Co₃Fe₂Ge (P3̄m1), -3% axial strain in the [0001] direction | rev-vdW-DF2 | calculated band-gap energy 0.00 eV
AsGa₃InPSb₂ (Pm) | HSEsol (remark: doubtful: the cell isn't fully relaxed) | calculated band-gap energy 0.75 eV
In3GaAs4 (P-4m2) | GW (G0W0 from HSE06) | calculated band-gap energy 0.59 eV [expt.: In3GaAs4 (alloy, F-43m): band gap 0.57 eV (13 K, photoluminescence)]
AsNiPd (P6̄2m) | HSE12s | calculated band-gap energy 0.00 eV
InAl5AsSb5 (P3m1) | DFT-HSE06 | calculated band-gap energy 1.19 eV
Ag₂AsLiSe₃Te (P1) | DFT-HSE06 | calculated band-gap energy 1.24 eV
Cd₃Hg₂MgSe₆ (P3m1) | HISS+SOC | calculated band-gap energy 1.04 eV
AgAlMg (Cmcm), at the lattice parameters of MgCuAl | DFT-HSE06 | calculated band-gap energy 0.00 eV
Cd₃O₇Zn₄ (R3m) | HSEsol+SOC | calculated band-gap energy 1.20 eV
MoSi2-type PdTi₂, -2.25% axial strain in the [100] direction | rev-vdW-DF2 | calculated band-gap energy 0.00 eV
NaSSbSe (R3m), at the lattice parameters of NaIrSSe | DFT-HSE06 | calculated band-gap energy 1.02 eV
KTaN2 (I-42d) | PBE0-1/3 | calculated band-gap energy 4.96 eV [expt.: KTaN2 (Pbca): band gap 2.5 eV (powder, diffuse reflectance)]
PdPt7In4 (P-1) | HSEsol | calculated band-gap energy 0.00 eV
B₂TaW (C2) | rev-vdW-DF2 | calculated band-gap energy 0.00 eV
potassium metagallate (KGaO₂) (P6₃/mmc), at the lattice parameters of KScO₂ | DFT-r2SCAN | calculated band-gap energy 2.90 eV
Cs4RbCuO2Te (P4/mmm), +1.12% shear strain between [110] and [001] | HISS | calculated band-gap energy 2.45 eV